Simulation summary

PbSi₅C₆ (#156) was studied in PBEsol, where its atomic volume equals 11.5 A^3/atom.
Ag₃Cu₃Sn₂ (#6) was studied in PBEsol, where its atomic volume equals 16.1 A^3/atom.
MgZn₇O₈ (#160) was studied in PBE, where its atomic volume equals 12.3 A^3/atom.
CsYCdSe₃ (#63) (biaxially strained by +1% in the (010) plane) was studied in PBE, where its atomic volume equals 33.3 A^3/atom. When unstrained CsYCdSe3 (Cmcm) is measured, the volume is 30.91 Å³/atom (153 K, diffraction).
Within r2SCAN, germanium(II) sulfide (#160) (remark: doubtful: it relaxed to a cell whose proportions differ from the given one's by over 8%) is found to have an atomic volume of 21.1 A^3/atom. Measurements on GeS (Pnma) find a volume of 20.48 Å³/atom (diffraction).
Within MACE-MPA-0 (machine-learned potential), PbMg₅SeTe₅ (#156) is found to have an atomic volume of 35.3 A^3/atom.
ZrCu (P-6m2) was studied in PBEsol, where its atomic volume equals 17.2 A^3/atom.
HfPtS4 (P2/m) (-2% biaxial strain in the (100) plane) was studied in PBE+D3(BJ), where its atomic volume equals 19.3 A^3/atom.
Within PBEsol, CuAuO₂ (#166) (at a pressure of 8 GPa) (remark: doubtful) is found to have an atomic volume of 11.2 A^3/atom.
defect pyrochlore CsW₂O₆ (biaxially strained by +1% in the (001) plane) was studied in PBE, where its atomic volume equals 16.0 A^3/atom.
Within LAK, MoCrAl (#107) is found to have an atomic volume of 14.4 A^3/atom.
PbZrO2Se (P4/mmm) (at 6 GPa) was studied in PBEsol, where its atomic volume equals 17.6 A^3/atom.
C14 Laves phase HfCr₂ was studied in PET-OMat-S (machine-learned potential), where its atomic volume equals 14.8 A^3/atom.
Within PBE, IrCo₃Si₈ (#166) (at a pressure of 7.5 GPa) is found to have an atomic volume of 13.0 A^3/atom.
CdZnGeO4 (Imma) was studied in MACE-MPA-0 (machine-learned potential), where its atomic volume equals 12.1 A^3/atom.
Sn₂NF₄Cl (#47) was studied in PBE, where its atomic volume equals 21.4 A^3/atom.